Calculated properties

1. CsMgPO$_{4}$ (P2$_{1}$/c): DFT (r2SCAN) volume 17.1 Å³ per atom; vs lab value: volume 16.86 Å³/atom (200 K, diffraction)
2. U$_{2}$Mn$_{12}$P$_{7}$ (P-6): DFT (r2SCAN) density 7.63 g/cm³
3. RbCaTaS$_{4}$ (P2$_{1}$/m): r2SCAN+rVV10 field gradient Vzz (Rb) -2.25 ×10²¹ V/m², field gradient's asymmetry (Rb) 0.50, quadrupole coupling size (Rb) 7.26 MHz, highest NQR line (Rb) 3.78 MHz, field gradient Vzz (Ca) 1.97 ×10²¹ V/m², field gradient's asymmetry (Ca) 0.44
4. Sc6SiP2Te3 (C2/m): DFT (r2SCAN) mean Bader basin volume (Sc) 11.6 Å³, mean Bader basin volume (Si) 31.0 Å³, mean Bader basin volume (P) 29.2 Å³, mean Bader basin volume (Te) 36.2 Å³
5. BaAgIn$_{2}$Sn (Imm2): DFT (r2SCAN) volume 28.5 Å³ per atom
6. BaZrWN4 (P21/m): DFT (r2SCAN) electron effective mass 1.40 electron masses
7. Na3LaNd2Se6 (C2/m): r2SCAN+rVV10 nearest neighbours (Nd–Se) 2.96 Å, nearest neighbours (La–Se) 3.00 Å, nearest neighbours (Na–Se) 3.02 Å
8. AgGa$_{6}$Al$_{12}$ (R-3): DFT (r2SCAN) resistivity times mean free path along worst axis 12.1 ×10⁻¹⁶ Ω m²
9. LaYSc$_{4}$ (Cmcm): DFT (r2SCAN) volume 28.1 Å³ per atom
10. RbCuMnBr6 (C2): hybrid DFT (HSE06) sizes of the largest moments within atomic spheres (Mn) 4.00 μB, sizes of the largest moments within atomic spheres (Cu) 0.57 μB
11. CsMgPuTe$_{3}$ (Cmcm): r2SCAN+rVV10 electrons per atom (filled shells, Cs 5p) 6.0, band centre from the valence band top (filled shells, Cs 5p) -8.77 eV, electrons per atom (filled shells, Pu 6d) 2.2, electrons per atom (filled shells, Pu 5f) 5.4, band centre from the valence band top (filled shells, Pu 5f) -0.81 eV, electrons per atom (filled shells, Te 5s) 1.7
12. Sr$_{2}$Au$_{15}$Sb$_{2}$ (R-3m): DFT (r2SCAN) colour CIELAB (L*) 82, colour CIELAB (a*) 1, colour CIELAB (b*) 6, colour CIELAB (C*) 7
13. MgTiO$_{3}$ (I4/mcm): DFT (r2SCAN) hole mass (in the ab plane) 0.60 m_e
14. Gd$_{3}$(SeO$_{3}$)$_{4}$F (P6$_{3}$mc): DFT (r2SCAN) effective density of valence states at 300 K 6.7e+19 per cm³, distance to the next valence band of its spin 0.04 eV, distance to the valence top of the other spin 0.05 eV
15. LiBa$_{2}$AuSb$_{2}$ (P-6m2): hybrid DFT (HSE06) calculated band gap 0.12 eV
16. AcSAt (R-3m): r2SCAN+rVV10 formation energy -2.13 eV per atom